First-principles data

Within LDA, the Pt-first type-A NiSi2 contact to 3 × 10²⁰ cm⁻³ doped Si with 1/3 monolayer of P in atomic plane 0 is found to have an interfacial separation energy of 2.47 J m⁻², a Fermi level depth in the slab's bands of 0.00 eV, a decimal logarithm of the specific contact resistivity ρ_c on the n-doped semiconductor of -9.23 Ω cm² and a log10 specific contact resistivity, p-type of -8.88 Ω cm².
Within r2SCAN, Ac1 Li2 Rh3 (P6/mmm, hexagonal) is found to have a mass density of 8.94 g/cm³, an atomisation energy per atom of 4.16 eV atom⁻¹ and a DOS at the Fermi level of 0.85 per eV per atom.
Within r2SCAN, benitoite-type BaSi4O9 is found to have a mass density of 3.80 g/cm³, an energy relative to competing phases of 9 meV atom⁻¹ and an atomisation energy per atom of 6.41 eV atom⁻¹.
As2 Cu1 La1 (I4/mmm, tetragonal) was studied in r2SCAN, where its mass density equals 7.02 g/cm³, its energy relative to competing phases equals 7 meV atom⁻¹, its atomisation energy per atom equals 4.38 eV atom⁻¹ and its DOS at the Fermi level equals 0.22 per eV per atom.
Within PBEsol, AlN: AlN with 2 B and 1 Si added, and 2 Al removed, in charge state +2, structure c9688a is found to have an energy relative to the initial configuration of -0.44 eV.
Within PBEsol, Cu: the Cu(111) surface with 1 O and 1 Si added, structure bc8a09 is found to have an energy relative to the initial configuration of -0.04 eV.
U2Co6Al19 (C2/m) was studied in r2SCAN, where its volume equals 15.2 Å³ per atom. Measurements on it find a volume of 15.50 Å³/atom (diffraction).
Ca1 F6 Sr1 Zn1 (Cmc2_1, orthorhombic) was studied in LDA, where its volume equals 12.9 Å³ per atom.